Task: estimate the PBE+U result for EuRu8Zn3 in I41/amd.
Answer: largest atomic spin magnetic moment 6.630 Bohr magnetons

Task: estimate the rev-vdW-DF2 result for MnSb2F12 in P-1.
Answer: largest atomic spin magnetic moment 4.540 Bohr magnetons

Task: estimate the PBE+U result for the manganese nickel chromium oxide MnNi3Cr8O16 in Pmm2.
Answer: largest atomic spin magnetic moment 4.560 Bohr magnetons

Q: What does PBE0@PBE give for the strontium lanthanum ruthenium oxide Sr2LaRuO6 in R-3 (-3% (11-20) biaxial strain)?
A: The largest atomic spin magnetic moment is 2.004 Bohr magnetons.

Task: estimate the GGA-PBE result for the lanthanum cobalt iron oxide La2CoFeO6 in Fm-3m.
Answer: largest atomic spin magnetic moment 3.592 Bohr magnetons

Task: estimate the PBE+U result for the zinc iron nickel oxide Zn2Fe3NiO8 in R-3m.
Answer: largest atomic spin magnetic moment 4.270 Bohr magnetons

Q: What does mBJ give for TiYSc2O6 in R32 (at 15 GPa)?
A: The largest atomic spin magnetic moment is 0.865 Bohr magnetons.

Task: estimate the LAK result for the barium strontium ruthenium oxide BaSrRuO4 in I4mm (remark: doubtful).
Answer: largest atomic spin magnetic moment 1.376 Bohr magnetons

As measured, ZnCr2Se4 (Fd-3m) has an ordered moment of 3.04 μB (for Cr, 1.5 K, powder neutron diffraction).
Q: What does HSEsol give for spinel ZnCr2Se4?
A: The largest atomic spin magnetic moment is 3.213 Bohr magnetons.

Q: What does PBE+U give for CoSn2P2O10 in P21/c?
A: The largest atomic spin magnetic moment is 2.740 Bohr magnetons.

Experiment gives Ba2NiWO6 (Fm-3m) an ordered moment of 2.3 μB (perovskite, for Ni, neutron diffraction).
Q: What does LDA+U give for Ba2NiWO6 in Fm-3m?
A: The largest atomic spin magnetic moment is 1.691 Bohr magnetons.

Task: estimate the r²SCAN result for the rubidium nickel hafnium oxide RbNiHfO4 in Imm2.
Answer: largest atomic spin magnetic moment 1.910 Bohr magnetons

Q: What does r²SCAN give for NaCrS2O8 in C2/m?
A: The largest atomic spin magnetic moment is 2.870 Bohr magnetons.

Experiment gives MnS (α, Fm-3m) an ordered moment of 5 μB (for Mn, low temperature, neutron diffraction).
Q: What does r2SCAN+rVV10 give for MnS in P63/mmc?
A: The largest atomic spin magnetic moment is 4.220 Bohr magnetons.

Task: estimate the GGA-PBE result for the strontium cobalt arsenide SrCo6As4 in P-6m2.
Answer: largest atomic spin magnetic moment 0.110 Bohr magnetons

Experiment gives unstrained CuAlCr4S8 (F-43m) an ordered moment of 2.2 μB (for Cr, 2 K, powder neutron diffraction).
Q: What does GGA-PBEsol give for CuAlCr4S8 in F-43m (+2% biaxial strain in the (111) plane, other dimensions held)?
A: The largest atomic spin magnetic moment is 2.882 Bohr magnetons, the strain-induced change in total energy is 8.931 meV atom⁻¹ and the direction-averaged in-plane stress σ_ip (positive for tension) is 4.322 GPa.

Experimentally, unstrained TiFeO3 (ilmenite, R-3) has an ordered moment of 4 μB (for Fe).
Q: What does LDA give for the titanium iron oxide TiFeO3 in R3c (+2.25% (0001) biaxial strain)?
A: The largest atomic spin magnetic moment is 3.373 Bohr magnetons.

Task: estimate the LDA result for the strontium cobalt vanadium oxide Sr2CoVO6 in P4/mmm (at 16 GPa) (remark: doubtful).
Answer: largest atomic spin magnetic moment 0.925 Bohr magnetons

Q: What does r²SCAN give for the copper cobalt vanadium fluoride Cu2CoVF7 in Imma?
A: The largest atomic spin magnetic moment is 2.770 Bohr magnetons.

Q: What does PBE+U give for a freestanding sheet of NiClI?
A: The largest atomic spin magnetic moment is 1.613 Bohr magnetons.

Experimentally, CrCl3 (P3212) has an ordered moment of 2.82 μB (for Cr, 4.2 K).
Q: What does PBE0 give for chromic chloride (CrCl3) in P3212?
A: The largest atomic spin magnetic moment is 2.786 Bohr magnetons.

Task: estimate the GGA-PBEsol result for the potassium sodium iron fluoride KNaFeF4 in I4mm (at 9 GPa).
Answer: largest atomic spin magnetic moment 3.201 Bohr magnetons

Q: What does r2SCANh give for MnSe2O6 in P21/c (under uniaxial strain of -1.5% in the [001] direction)?
A: The largest atomic spin magnetic moment is 2.903 Bohr magnetons.

Q: What does LDA give for Heusler CrFe2Al?
A: The largest atomic spin magnetic moment is 0.630 Bohr magnetons.

Q: What does HSEsol give for a freestanding sheet of vanadium(IV) selenide (VSe2)?
A: The largest atomic spin magnetic moment is 1.429 Bohr magnetons.

Q: What does PBE+U give for the lithium nickel hafnium fluoride LiNiHf2F11 in C2/m?
A: The largest atomic spin magnetic moment is 1.860 Bohr magnetons.

Task: estimate the PBE+U result for CsCoGeO4 in Pna21.
Answer: largest atomic spin magnetic moment 3.030 Bohr magnetons

Experiment gives unstrained V2O3 (R-3c) an ordered moment of 1.2 μB (for V).
Task: estimate the LDA result for corundum divanadium trioxide in R-3c (under uniaxial strain of +2.4% in the [0001] direction).
Answer: largest atomic spin magnetic moment 1.078 Bohr magnetons

In experiments on GdN (Fm-3m), the ordered moment is 7 μB (film, 79.4 nm, for Gd, SQUID saturation magnetisation).
Task: estimate the GGA-PBE result for gadolinium(III) nitride (GdN) in Fm-3m (-1% (110) biaxial strain).
Answer: largest atomic spin magnetic moment 6.804 Bohr magnetons, strain-induced change in total energy 3.347 meV atom⁻¹ and direction-averaged in-plane stress σ_ip (positive for tension) -3.309 GPa

Experimentally, NaFeO2 (β, Pna21) has an ordered moment of 4.2 μB (for Fe, 290 K).
Q: What does vdW-DF give for sodium ferrite (NaFeO2) in C2/m?
A: The largest atomic spin magnetic moment is 3.865 Bohr magnetons.

Q: What does GGA-PBE give for H2PbFe2As2O10 in C2/m (ferromagnetic (110) planes stacked antiferromagnetically)?
A: The largest atomic spin magnetic moment is 3.600 Bohr magnetons and the energy difference E − E(FM start) is -141.0 meV per Fe atom.

Q: What does LAK give for IrMn intermetallic in P4/mmm (under uniaxial strain of +1.5% in the [110] direction) (remark: doubtful)?
A: The largest atomic spin magnetic moment is 3.266 Bohr magnetons.